monoclinic ZrO2 (P21/c, no. 14), ε_biax = -0.75% in the (010) plane / DFT-LDA / calculated energy gap 3.7 eV; vs lab value: unstrained ZrO2 (P21/c): band gap 5.5 eV
monoclinic ordered In0.75Ga0.25N (Cm, no. 8), ε_biax = +2.4% in the (100) plane / GFN1-xTB (tight binding) / total energy per atom referenced to zero strain 8.330 meV atom⁻¹ / average in-plane normal stress (+ tensile, − compressive) 3.345 GPa
tetragonal BiBa2NbO6 (P4/mmm, no. 123) / SevenNet-l3i5 (machine-learned potential) (remark: without LO-TO splitting) / highest-frequency Γ mode without LO–TO splitting 635 cm⁻¹
delafossite-type CuTaN2 / GGA-PBE (remark: doubtful) / electron band mass 0.34 mₑ
trigonal ordered Ge0.875Si0.125 (P3m1, no. 156), uniaxial strain ∥ [11-20]: -2.25%, transverse dimensions constant / GFN1-xTB (tight binding) (remark: without LO-TO splitting) / highest-frequency Γ mode without LO–TO splitting 334 cm⁻¹
SnGe4SSe4 (C2/m), +1.5% biaxial strain in the (001) plane / GGA-PBEsol / average volume per atom 22 Å³/atom
VCoSi (Pnma), -1% biaxial strain in the (100) plane / GGA-PBE / DOS within ~0.4 eV of E_F 0.760 states/eV per atom / total energy per atom referenced to zero strain 3.092 meV atom⁻¹ / average in-plane normal stress (+ tensile, − compressive) -4.049 GPa
trigonal VSiC2 (P3m1, no. 156) / GGA-PBE / heat of formation 0.1 eV atom⁻¹
corundum V2O3 (R-3c, no. 167), uniaxial [0001] strain of -1.2% / GGA-PBEsol / average volume per atom 9 Å³/atom; vs lab value: unstrained V2O3 (R-3c): volume 9.88 Å³/atom (diffraction)
orthorhombic RuIrO4 (Cmmm, no. 65), ε_biax = -1.6% in the (010) plane / DFT-LDA / average volume per atom 10 Å³/atom
Cs2RbI3 (I4/mmm) / PBE+D3(BJ) / electron band mass 0.35 mₑ
trigonal SnO2 (P3221, no. 154) / GGA-PBEsol / calculated energy gap 1.7 eV; vs lab value: SnO2 (P42/mnm): band gap 3.7 eV (n-type)
monoclinic H2CdGeO4 (Pm, no. 6), ε_biax = -1% in the (001) plane / PBE+D3(BJ) / electron band mass 0.27 mₑ
Cu3Au-type MnZn3 / SevenNet-l3i5 (machine-learned potential) (remark: not the ground state) / average volume per atom 14 Å³/atom; vs lab value: volume 14.38 Å³/atom (diffraction)
α-Ti (P63/mmc), +4.5% uniaxial strain along [11-20] / GGA-PBEsol / DOS within ~0.2 eV of E_F 1.181 states/eV per atom / average Fermi velocity 2.636 10⁵ m/s / total energy per atom referenced to zero strain 9.400 meV atom⁻¹ / σ_uniaxial (tensile > 0) 3.157 GPa
Pb2SbBr (P3m1), +1.5% biaxial strain in the (0001) plane / r²SCAN / average volume per atom 39 Å³/atom
monoclinic GeZrO4 (P21/m, no. 11), uniaxial [010] strain of +2% / GGA-PBEsol / calculated energy gap 3.6 eV
trigonal TiTa5Al2C4 (P3m1, no. 156) / GGA-PBEsol (remark: doubtful: it includes the strain energy of another functional's geometry) / heat of formation -0.7 eV atom⁻¹
orthorhombic ordered K0.5Li0.5AuS (Amm2, no. 38) / r2SCAN+D3(BJ)-ATM / hole effective mass (harmonic mean over directions) 0.939 mₑ
hexagonal ordered Hf0.375Zr0.625N (P-6m2, no. 187), P-6m2 atomic arrangement with 38% mixed pairs / r²SCAN / calculated energy gap 0.0 eV
tetragonal NbP2 (I4/mmm, no. 139) / GGA-PBEsol / DOS within ~0.2 eV of E_F 0.394 states/eV per atom / average Fermi velocity 8.334 10⁵ m/s / Voigt–Reuss–Hill shear modulus 118.9 GPa / aggregate Young's modulus Y (VRH) 293.1 GPa / elastic stiffness coefficient c11 335.7 GPa / elastic stiffness coefficient c12 103.6 GPa
MnCoB2 (I-4m2) / GGA-PBE / magnetic moment 0.4 Bohr magnetons per atom; vs lab value: Co0.5Mn0.5B (alloy, Pnma): saturation moment per atom 0.4245 μB (VSM)
rhombohedral PtAgCu2 (R-3m, no. 166) / GGA-PBE (remark: doubtful: it includes the strain energy of another functional's geometry) / heat of formation 0.0 eV atom⁻¹
hexagonal GaB2N3 (P-6m2, no. 187) / MACE-MPA-0 (machine-learned potential) (remark: doubtful: it includes the strain energy of another functional's geometry) / heat of formation -0.3 eV atom⁻¹